DFT results

r²SCAN+rVV10 run on Be3P2Se2 in I41/amd, No. 141 finished: formation energy = -0.67 eV/atom
r²SCAN+rVV10 run on InS in I4/mmm finished: volume = 22.0 Å³/atom; vs experimental value: InS (Pnnm): volume 23.29 Å³/atom (diffraction)
r2SCAN run on NiPd3 in I4/mmm, No. 139 finished: calculated band gap = 0.00 eV
r²SCAN+rVV10 run on K3InSb2 in Ibam finished: net magnetic moment = 0.00 μB/atom
PBEsol, harmonic run on Sc2Cu2In in P4/mbm, No. 127 finished: lowest optical phonon at Γ (negative if imaginary) by PBEsol = 86 cm⁻¹, highest phonon at Γ without the LO shift by PBEsol = 247 cm⁻¹, lowest phonon among the waves that double the cell (negative if imaginary) by PBEsol = -46 cm⁻¹, most imaginary phonon (negative, or 0 if there is none) by PBEsol = -46 cm⁻¹, top of the phonon spectrum by PBEsol = 249 cm⁻¹
r2SCAN run on SnIrO4 in Cmmm, No. 65 finished: shear modulus = 89 GPa, Young's modulus = 236 GPa
r2SCAN run on Ba7Cd2Zn4Hf4O21 in Cmmm finished: density = 6.86 g/cm³, energy above competing phases = 120 meV/atom, cohesive energy = 5.56 eV/atom
PBEsol run on TiPd3 in I4/mmm, No. 139 finished: resistivity times mean free path = 14.9 10⁻¹⁶ Ω m², resistivity times mean free path, along the best axis = 13.8 10⁻¹⁶ Ω m², resistivity times mean free path, along the worst axis = 15.5 10⁻¹⁶ Ω m², spin polarisation of the current, negative for the minority spin = 0.00 %
linear response in r²SCAN run on Ti8CN7 in Fm-3m, No. 225 finished: electron-phonon coupling λ = 0.62
r2SCAN run on Hf2Pt2InSb in I-42d finished: bulk modulus = 149 GPa
HSE06+D3 run on SrSnS3 in Pnma, No. 62 finished: formation energy = -1.35 eV/atom
r2SCAN run on Sr2Pd2Al in Immm, No. 71 finished: shear modulus = 25 GPa, Young's modulus = 63 GPa
r2SCAN run on Tl2Ba2Mg11Sb2F34 in P-1, No. 2 finished: bulk modulus = 53 GPa
r2SCAN run on ZnGeTeO6 in P312, No. 149 finished: net magnetic moment = 0.00 μB/atom
Boltzmann equation in the hybrid HSE06 run on RbLaSiO4 in P212121, temperature: 300 finished: mean lattice thermal conductivity at 300 K by the Boltzmann equation in HSE06 = 1.67 W/(m K), lattice thermal conductivity in its worst direction at 300 K by the Boltzmann equation in HSE06 = 1.45 W/(m K), ratio of the best direction's lattice thermal conductivity to the worst's at 300 K by the Boltzmann equation in HSE06 = 1.27, mean width of the phonons, as a share of their frequency, at 300 K by the Boltzmann equation in HSE06 = 2.50 %, share of the lattice thermal conductivity that is tunnelling between modes at 300 K by the Boltzmann equation in HSE06 = 20.00 %
r2SCAN run on PtZrO4 in Cmmm finished: net magnetic moment = 0.00 μB/atom
r2SCAN run on CoNiGe4 in P4/mmm, (100) surface, no spin finished: surface energy = 1.06 J/m2
HSE06 run on CaCl2-type platinum dioxide finished: calculated least direct gap = 2.19 eV
HSE06 run on lanthanum metaborate in Cc, No. 9 finished: volume = 9.4 Å³/atom; vs experimental value: LaB3O6 (C2/c): volume 10.60 Å³/atom (diffraction)
HSE06 run on Ag3TaSe4 in P-43m, No. 215 finished: calculated least direct gap = 2.92 eV
a constant relaxation time in r²SCAN with spin-orbit coupling run on cubic perovskite cesium cadmium bromide in Pm-3m, No. 221, temperature: 600, doping: 21 finished: Seebeck coefficient with 10²¹ holes per cm³ at 600 K from the bands alone = 192 μV/K
HSE06 run on CuCd2GaS4 in Cm, No. 8 finished: calculated band gap = 1.14 eV
r2SCAN run on La2Lu(BO3)3 in P21/c, No. 14, (11-1) surface (remark: perhaps lowered by a distortion) finished: surface energy = 0.91 J/m2
r2SCAN run on Li12MgZn12Ga4Ge16 in I-43m, No. 217 finished: formation energy = -0.13 eV/atom
r²SCAN+U run on Cu3ScO6 in Cmmm, No. 65 finished: calculated least direct gap = 0.66 eV
r2SCAN run on AlHf4N3 in P63/mmc, No. 194, (10-10) surface finished: work function = 3.09 eV
HSE06 run on GePS in Pnna, No. 52 finished: calculated least direct gap = 2.75 eV
Boltzmann equation in r²SCAN+rVV10 run on AgTe in Pbca, No. 61, temperature: 300 finished: mean width of the phonons, as a share of their frequency, at 300 K by the Boltzmann equation in r2SCAN = 15.87 %
r2SCAN run on gamma-bismuth tungstate finished: formation energy = -1.84 eV/atom; vs experimental value: formation enthalpy -1441 kJ/mol (oxide-melt solution calorimetry)
r2SCAN run on calcium gallate in Pna21, No. 33 finished: volume = 13.0 Å³/atom; vs experimental value: volume 12.69 Å³/atom (diffraction)
QSGW run on wurtzite boron arsenide finished: calculated band gap = 2.15 eV; vs experimental value: BAs (zincblende, F-43m): band gap 1.82 eV
r2SCAN run on Y2Ag7O2Br7Cl2 in I4/mmm, No. 139 finished: volume = 22.6 Å³/atom